DFT results

Q: What does MACE-MPA-0 (machine-learned potential) give for O incorporated on the N sublattice (next to 4 Hf and 2 Ti) in Hf3TiN4 [#221] (1 in every 16 substituted)?
A: The substitution energy is -1.6 eV.

Q: What does GGA-PBEsol give for the (11-20) surface of CoFe [#187] (7.3-Å-thick slab)?
A: The E_vac − EF is 4.2 eV.

Q: What does PET-OMat-S (machine-learned potential) give for the (100) surface of TiTaN [#65] (3.5-Å-thick slab)?
A: The surface energy σ is 2.3 J m-2.

Task: estimate the rev-vdW-DF2 result for a neutral Mo antisite on the Se site (site 1 of 3) in NbMoSSe3 [#156] (24 atoms/cell).
Answer: avg. 1NN radial relaxation around the defect (+ outward, − inward) -0.195 Å and greatest distance moved by any host atom 0.290 Å

Q: What does AM05 give for ScIn2Y3Al6N12 [#157]?
A: The directionally averaged hole effective mass (harmonic mean) is 1.243 m₀.

Task: estimate the GGA-PBE result for RuCu2 [#139].
Answer: cell length a 2.563 Å, c lattice constant 11.62 Å, density 9.931 g/cm³, average nearest-neighbor distance 2.563 Å and minimum distance between any two atoms 2.563 Å

Task: estimate the GGA-PBEsol result for the (10-10) surface of R8 Ge (3.6 Å thick hydrogen-passivated film).
Answer: film thickness t between the outermost non-hydrogen atom centers 4.303 Å and d_min (non-H atoms only) 2.408 Å

Task: estimate the GGA-PBEsol result for the (110) surface of TaMn2Al [#225] (6.3-Å-thick slab).
Answer: density of states N(E) averaged over approximately EF ± 0.2 eV 0.944 states/eV per atom, spin polarization P close to the Fermi level -32.86 % and maximum local spin moment 2.273 μ_B

Task: estimate the r²SCAN result for a film, in (111) orientation, of Rb2S (thickness ≈ 9 Å).
Answer: E_vac − E_CBM 0.8 eV

Q: What does r2SCAN+rVV10 give for WMo2S3Se3 [#8]?
A: The directionally averaged hole effective mass (harmonic mean) is 0.692 m₀.

Task: estimate the GGA-PBEsol result for Si incorporated on the Sb sublattice in In2AlP2Sb [#44] (1 in every 5 substituted).
Answer: cell length a 4.081 Å, cell parameter along the b axis 4.220 Å, c lattice constant 18.09 Å, average nearest-neighbor distance at the 4-coordinate dopant site 2.503 Å and atomic volume change ΔΩ/Ω0 -1.771 %

Task: estimate the GGA-PBEsol result for the (10-10) surface of LiC6 [#191] (7.5-Å-thick slab).
Answer: E_vac − EF 5.6 eV

Task: estimate the LDA result for the (110) surface of VTaC2 [#123] (8.7-Å-thick slab) (remark: doubtful: it includes the strain energy of another functional's geometry).
Answer: surface energy σ 1.8 J m-2

Task: estimate the LDA (VWN) result for an ultrathin sheet of WS2 [#194] (3 monolayers).
Answer: average electron effective mass 0.55 m₀

Task: estimate the LDA result for CsGaSe3 [#14] (remark: doubtful: it includes the strain energy of another functional's geometry).
Answer: E_f -0.8 eV per atom

Task: estimate the r2SCAN+D3(BJ) result for a neutral Te-on-Cd antisite in Cd3Zn3TeS2Se3 [P31m] (36-atom cell, from the pure elements) (remark: doubtful: it includes the strain energy of another functional's geometry).
Answer: formation energy E_f 3.1 eV

Task: estimate the GGA-PBE result for SnSb [#194].
Answer: cell length a 4.273 Å, c lattice constant 7.589 Å, density 6.656 g/cm³, average nearest-neighbor distance 3.112 Å and mean separation ⟨d⟩ between tin and its 6 closest neighbors 3.112 Å
When SnSb (B1, Fm-3m) is measured, the density is 6.94 g/cm³.

Task: estimate the GGA-PBE result for the (100) surface of orthorhombic Cu2GeSe3 [Imm2] (6.1 Å film).
Answer: calculated electronic band gap 0.0 eV
When bulk Cu2GeSe3 (Imm2) is measured, the band gap is 0.78 eV (direct).

Q: What does GGA-PBE give for an ultrathin sheet of Hf3Se5S?
A: The calculated electronic band gap is 0.7 eV.

Task: estimate the GGA-PBEsol result for the (11-20) surface of CoNiAsSb [#156] (7.4-Å-thick slab).
Answer: average nearest-neighbor distance 2.351 Å, distance between the top and bottom atomic planes of the slab 6.229 Å and minimum distance between any two atoms 2.255 Å

Q: What does GGA-PBE give for the (11-20) surface of TaSiC2 [#160] (4.8-Å-thick slab)?
A: The average nearest-neighbor distance is 1.897 Å, the distance between the top and bottom atomic planes of the slab is 3.383 Å and the minimum distance between any two atoms is 1.820 Å.

Task: estimate the LAK result for Mg7V [#225] (remark: not the ground state).
Answer: density of states N(E) averaged over approximately EF ± 0.4 eV 0.544 states/eV per atom, spin polarization P close to the Fermi level 9.37 % and maximum local spin moment 2.743 μ_B

Task: estimate the GGA-PBE result for TaW2MoS8 [#25].
Answer: density of states N(E) averaged over approximately EF ± 0.4 eV 0.208 states/eV per atom

Q: What does GGA-PBEsol give for the (010) surface of HfRuTiN3 [#44] (8.3-Å-thick slab)?
A: The surface energy σ is 1.4 J m-2.

Q: What does r²SCAN give for Ti5NbN6 [#164]?
A: The cell length a is 3.010 Å and the c lattice constant is 14.88 Å.

Task: estimate the PET-OMAD-S (machine-learned potential) result for P incorporated on the Se sublattice (site 4 of 4) in TaSSe [#156] (1 in every 12 substituted) (remark: doubtful: it includes the strain energy of another functional's geometry).
Answer: substitution energy 1.5 eV

Task: estimate the PW91 result for an ultrathin sheet of B6C3SeS2 (remark: doubtful).
Answer: IP 4.8 eV

Task: estimate the HSE06@PBE result for the (010) surface of InAlPAs [#9] (8.2-Å-thick slab).
Answer: calculated Eg^dir 2.305 eV

Task: estimate the r²SCAN result for the (100) surface of Si3C2Ge [#44] (9.6-Å-thick slab).
Answer: E_vac − E_CBM 4.8 eV

Q: What does r²SCAN give for AgSbO3 [Fd-3m] (remark: doubtful)?
A: The calculated largest gap near EF is 0.841 eV and the calculated HOMO-LUMO gap is 0.841 eV.
As measured, it has an optical gap of 2.3 eV (at room temperature, by spectroscopic ellipsometry, on a polished pressed pellet).

Task: estimate the optB86b-vdW result for the (111) surface of face-centered cubic Pd (6.7-Å-thick slab).
Answer: calculated electronic band gap 0.0 eV
Experimentally, bulk Pd (Fm-3m) has a band gap of 0 eV (a metal, no gap).

Q: What does GGA-PBEsol give for Sb incorporated on the Pb sublattice in PbGe3 [#186] (1 in every 8 substituted)?
A: The cell length a is 4.215 Å, the c lattice constant is 13.99 Å, the average nearest-neighbor distance at the 4-coordinate dopant site is 2.668 Å and the atomic volume change ΔΩ/Ω0 is -0.165 %.